DFT results

formula	space group	system	theory	remark	result	experiment
Lu2O2Se	P-3m1	(11-20) surface, 3.7 Å film	r²SCAN	-	electron affinity χ 2.63 eV	-
Al3PtTiTa	P63mc, #186	-	DFT-LDA	doubtful: it includes the strain energy of another functional's geometry	enthalpy of formation -0.63 eV atom⁻¹	-
Zn4SSe2Te(11-20) surface	R3m, #160	4.0 Å thick film	HSE	-	calculated min. direct gap 3.484 eV	-
AlZn2AgSc4	R-3m, #166	neutral zinc-site vacancy, 32-atom supercell, elemental reference states	HSE	doubtful: it includes the strain energy of another functional's geometry	E_f 1.65 eV	-
AlLa2Si	P21/m, #11	-	r2SCAN+D4	-	enthalpy of formation -0.65 eV atom⁻¹	-
Al2AgCuO4	P2/m, #10	-	GGA-PBEsol	-	cell volume per atom 10.4 Å^3/atom	-
PTe	C2/m, #12	-	rVV10	doubtful: the cells may differ in a second way, such as a distortion that only some of them made, so their differences needn't come from the stated change	electronic density of states near the Fermi level (within about 0.4 eV) 0.273 states/eV per atom	-
CuTaGe	Pnma, #62	neutral tantalum-on-copper antisite, 24-atom supercell, elemental reference states	GGA-PBEsol	-	E_f 1.08 eV	-
Cu4PdNb	F-43m, #216	neutral palladium-site vacancy, 24-atom host supercell	r²SCAN	-	electronic density of states near the Fermi level (within about 0.4 eV) 0.564 states/eV per atom	-
MgCaF4	-	(001) surface slab, thickness: approx. 8 Å, indexing: ordered cell, substitution: Br for outermost F	HSEsol	-	calculated VBM–CBM gap 5.80 eV	-
ZrSe	Cmcm, #63	-	GGA-PBEsol	-	cell volume per atom 19.3 Å^3/atom	-
perovskite NbCaO3(001) surface	-	5.5 Å thick film	HSE	-	electronic density of states near the Fermi level (within about 0.2 eV) 0.301 states/eV per atom	-
GaInPSb(11-20) surface	P3m1, #156	6.3 Å thick film	r²SCAN	-	E_surf 0.34 J/m2	-
ordered Cd0.75Zn0.25S(11-20) surface	R3m, #160	8.1 Å thick film	GGA-PBEsol	-	ionization potential (IP) 6.03 eV	-
CuSc4Mg3(110) surface	P4/mmm, #123	6.9 Å thick film	r2SCAN+D3(BJ)	-	electronic density of states near the Fermi level (within about 0.2 eV) 1.236 states/eV per atom	-
YScZnIn	F-43m	(110) surface, 7.5 Å film	r²SCAN	-	average distance from each atom to its closest neighbor 3.030 Å; separation of the film's two opposite outermost atomic planes 5.348 Å; smallest interatomic separation 2.973 Å	-
Pd4Pt5(010) surface	Immm, #71	12.4 Å thick film	GGA-PBEsol	-	vacuum work function 5.28 eV	-
Ga2Ag2Ca(100) surface	P4/nmm, #129	8.6 Å thick film	HSE	-	vacuum work function 3.84 eV	-
WAs2(010) surface	Cmc21, #36	11.7 Å thick film	GGA-PBEsol	-	vacuum work function 4.85 eV	-
NiTiBaAs2	-	(100) surface slab, with a thickness of about 12 Å	HSE	doubtful	electron affinity χ 3.25 eV	-
chalcopyrite CdSiAs2	-	silver substitutional on silicon, on 1 of 8 sublattice sites	r²SCAN	-	calculated largest energy gap near the Fermi level 0.693 eV; calculated energy separation between the highest filled and lowest empty states 0.000 eV	undoped CdSiAs2 (I-42d): band gap 1.55 eV
Sn3Ge2SiN8	R3m, #160	neutral germanium-site vacancy (6-fold site), 56-atom supercell, elemental reference states	MACE-MPA-0 (machine-learned potential)	-	E_f 2.46 eV	-
HfAgScSe4	Imma, #74	-	r²SCAN	-	cell volume per atom 25.0 Å^3/atom	-
RuPd5GeSi2	Amm2	(110) surface, 5.2 Å film	GGA-PBEsol	-	electronic density of states near the Fermi level (within about 0.2 eV) 0.482 states/eV per atom	-
WVNbTa(110) surface	F-43m, #216	11.2 Å thick film	DFT-LDA	-	vacuum work function 4.90 eV	-
spinel Ga2ZnO4	-	beryllium substitutional on zinc, on 1 of 4 sublattice sites	GGA-PBEsol	-	substitution energy E_sub -1.43 eV	-
ordered Sn0.5Ge0.5Te	Cmcm, #63	-	HSE	doubtful: it includes the strain energy of another functional's geometry	enthalpy of formation -0.07 eV atom⁻¹	-
AlGa2Rh4Y	R-3m, #166	neutral rhodium-site vacancy (11-fold site), 32-atom host supercell	HSEsol	-	electronic density of states near the Fermi level (within about 0.4 eV) 0.228 states/eV per atom	-
InAu5Ca4(110) surface	P4/mmm, #123	7.6 Å thick film	GGA-PBEsol	-	electronic density of states near the Fermi level (within about 0.2 eV) 0.566 states/eV per atom	-
Ti3Te	Pm-3n, #223	neutral titanium-on-tellurium antisite, Ti-rich case, periodic cell with 32 atoms	HSE	doubtful: it includes the strain energy of another functional's geometry	E_f 0.08 eV	-
CaPtAuAl2	P4/nmm	(100) surface, 4.3 Å film	HISS+SOC	-	calculated VBM–CBM gap 0.00 eV	-
Cu2AgAu2Pd2	C2/m, #12	-	DFT-LDA	-	electronic density of states near the Fermi level (within about 0.2 eV) 0.300 states/eV per atom	-